BaSn3S4 (Pm) | HSE06 | frequency of the highest optical mode at Γ calculated with the HSE06 hybrid functional, neglecting LO–TO splitting 315 cm-1 | integrated molar absorption coefficient of the strongest IR line at the HSE06 level 1444 km/mol per formula unit | volume-normalised total infrared band strength at the HSE06 level 20.82 km/mol per Å³ | fraction of the total IR intensity in the strongest line (HSE06) 32 % | position of the strongest IR peak (HSE06) 169 cm-1
CaCu4P2 (P21/c), (102) surface | r2SCAN | surface energy per unit area 1.0 J m-2
strontium orthostannate (Cmce) | r2SCAN | calculated density 5.71 g/cm3 | energy relative to competing phases -10 meV/atom | cohesive energy Ec 5.24 eV atom⁻¹
Fe2IrGa (F-43m) | r2SCAN | maximum local magnetic moment 2.98 μB | magnetization 1.30 T | magnitude of the spin polarisation P at the Fermi energy 45 % | ferromagnetic stabilization energy relative to the lowest competing magnetic order 128 meV per magnetic atom
MnSbSe2Cl (C2/m) | r2SCAN | cell volume per atom 25 A^3/atom
MgZnSn2As4 (I-4) | r²SCAN+rVV10 | formation energy from the elements -0.3 eV atom⁻¹
Zr4Zn2O (C2/m) | PBEsol | logarithmic average phonon frequency ω_log 14.2 meV | London penetration depth λL in the clean limit 75 nm | intrinsic coherence length ξ0 44 nm | relative spread of the superconducting gap Δk across the Fermi surface 53 % | λ⟨ω²⟩ 247 meV²
Pd5AgAs (P4/mmm) | r2SCAN | formation energy from the elements -0.2 eV atom⁻¹
Y4CoGe8 (Cm) | r2SCAN | shear modulus 55 GPa | elastic modulus 136 GPa
Nd4O4Se3 (Amm2), start: r²SCAN | GW (G0W0 from r²SCAN) (remark: 4f levels left out) | calculated bandgap energy 2.5 eV [experiment: optical gap 1.9 eV (roughly, at an unstated temperature, by diffuse reflectance)]
yttrium monoxide (R-3m) | r²SCAN+rVV10 | incompressibility 115 GPa
Cd4Te3S (Pmm2) | Boltzmann equation in r²SCAN+rVV10 | r2SCAN BTE coherent share of κ_lat at 300 K 2.65 % | ratio of largest to smallest principal lattice thermal conductivity at 300 K from the phonon Boltzmann equation at the r²SCAN level 1.20 | r2SCAN BTE phonon thermal conductivity κph in the direction of poorest heat conduction at 300 K 3.03 W/mK | average phonon broadening relative to mode frequency at 300 K from the BTE with the r2SCAN functional 2.61 % | direction-averaged lattice thermal conductivity κL at 300 K from dispersion-corrected r2SCAN 3.24 W/mK
Cu2HgSiSeS3 (Cm) | r²SCANh | static dielectric constant κ 12
Ca2In5Bi (Pbam) | r2SCAN | cell volume per atom 27 A^3/atom
zinc blende ZnS (F-43m), temperature: 600, bands: hse06, carriers: electrons, doping: 19 | perturbation theory (r²SCAN) | ε_inf specified in the AMSET settings 5.4
MgGa2Te2S2 (P-3m1) | r²SCAN+rVV10 | net spin moment 0.0 μ_B/atom
MgZrN2 (10-14) surface (R-3m) | r2SCAN | E_vac − E_VBM 4.2 eV
ScTe5 (Cmcm) | HSE06 | cell volume per atom 36 A^3/atom
PbGa2O4 (Ama2) | r2SCAN | cell volume per atom 15 A^3/atom [experiment: volume 15.07 Å³/atom (diffraction)]
MgHgSn2As4 (100) surface (I-4) | r²SCAN+rVV10 | surface energy per unit area 0.7 J m-2
Al2(CN2)3 (R-3c) | r2SCAN | κ_lat along the a axis at 300 K from the phonon Boltzmann equation in r2SCAN 12.31 W/mK | component of the lattice thermal conductivity tensor along b at 300 K (DFT-r2SCAN, BTE) 12.31 W/mK | κL along c at 300 K (r2SCAN-BTE) 18.45 W/mK | phonon mean free path at 50% cumulative lattice thermal conductivity at 300 K (BTE, r2SCAN) 26.8 nm | Tr(κL)/3 of the isotopically pure material at 300 K (BTE, r2SCAN functional) 14.37 W/mK | four-phonon contribution to the total scattering rate of heat-carrying phonons at 300 K (BTE, r2SCAN) 16.1 %
Zr3GeO8 (I-42m) | r²SCANh, of the electrons alone, at long wavelengths | birefringence magnitude 0.078 | refraction index 2.134
Th2N2S (P-3m1) | r²SCAN+rVV10 | cell volume per atom 19 A^3/atom
scandium metaphosphate (Cc) | HSE06 | calculated bandgap energy 7.3 eV